Cd<sub>4</sub>SSe<sub>2</sub>Te (P3m1) / PET-OMAD-S (machine-learned potential) / elastic tensor component C<sub>44</sub>: 13.06 GPa / ν (Hill average): 0.362 / longitudinal wave speed c<sub>L</sub> in a polycrystal: 3.534 km s⁻¹ / v<sub>t</sub> (polycrystal): 1.645 km s⁻¹ / elastic-constant Debye temperature T<sub>D</sub>: 180.1 K
PtIrSi (F-43m) / GGA-PBEsol / elastic tensor component C<sub>44</sub>: 66.96 GPa / ν (Hill average): 0.333 / longitudinal wave speed c<sub>L</sub> in a polycrystal: 5.013 km s⁻¹ / v<sub>t</sub> (polycrystal): 2.511 km s⁻¹ / elastic-constant Debye temperature T<sub>D</sub>: 341.6 K
SiSSe (P3m1), on the lattice of GeSSe / PET-OMat-S+D3(BJ) (machine-learned potential) / elastic tensor component C<sub>44</sub>: 4.61 GPa / ν (Hill average): 0.180
LiInSe<sub>2</sub> (P-4m2) / MACE-MPA-0+D3(BJ) (machine-learned potential) / elastic tensor component C<sub>44</sub>: 21.74 GPa / ν (Hill average): 0.330 / longitudinal wave speed c<sub>L</sub> in a polycrystal: 3.538 km s⁻¹ / v<sub>t</sub> (polycrystal): 1.783 km s⁻¹ / elastic-constant Debye temperature T<sub>D</sub>: 202.4 K [experiment: LiInSe2 (Pna21): Debye temperature 265 K (calorimetric, adiabatic microcalorimetry from 2 K)]
Zr2NSe (P4/mmm) / SevenNet-0 (machine-learned potential) / elastic tensor component C<sub>44</sub>: 28.84 GPa / ν (Hill average): 0.380 / longitudinal wave speed c<sub>L</sub> in a polycrystal: 6.035 km s⁻¹ / v<sub>t</sub> (polycrystal): 2.651 km s⁻¹ / elastic-constant Debye temperature T<sub>D</sub>: 351.3 K
Ga<sub>5</sub>Al<sub>2</sub>P<sub>2</sub>As<sub>5</sub> (R3m) / GFN1-xTB (tight binding) / elastic tensor component C<sub>44</sub>: 27.73 GPa
SrTiB<sub>4</sub>C<sub>4</sub> (P4/m) / PET-OMAD-S (machine-learned potential) / elastic tensor component C<sub>44</sub>: 50.77 GPa / ν (Hill average): 0.250 / longitudinal wave speed c<sub>L</sub> in a polycrystal: 8.751 km s⁻¹ / v<sub>t</sub> (polycrystal): 5.052 km s⁻¹ / elastic-constant Debye temperature T<sub>D</sub>: 784.5 K
Bi<sub>4</sub>Se<sub>3</sub> (R-3m) / GGA-PBEsol / elastic tensor component C<sub>44</sub>: 29.85 GPa / ν (Hill average): 0.292 / longitudinal wave speed c<sub>L</sub> in a polycrystal: 2.862 km s⁻¹ / v<sub>t</sub> (polycrystal): 1.551 km s⁻¹ / elastic-constant Debye temperature T<sub>D</sub>: 166.6 K
RuCoB<sub>2</sub> (I-4m2) / PET-OMat-S (machine-learned potential) / elastic tensor component C<sub>44</sub>: 97.56 GPa
ZnZrSb<sub>2</sub> (R3m) / PET-OMAD-S (machine-learned potential) / elastic tensor component C<sub>44</sub>: 1.22 GPa / ν (Hill average): 0.472
TlGa<sub>2</sub>P<sub>3</sub> (I-4m2) / PET-OMat-S (machine-learned potential) / elastic tensor component C<sub>44</sub>: 47.94 GPa / ν (Hill average): 0.256 / longitudinal wave speed c<sub>L</sub> in a polycrystal: 4.587 km s⁻¹ / v<sub>t</sub> (polycrystal): 2.626 km s⁻¹ / elastic-constant Debye temperature T<sub>D</sub>: 304.7 K
Sc<sub>2</sub>Hf<sub>3</sub>C<sub>4</sub>N (R3m) / MACE-MPA-0 (machine-learned potential) / elastic tensor component C<sub>44</sub>: 141.5 GPa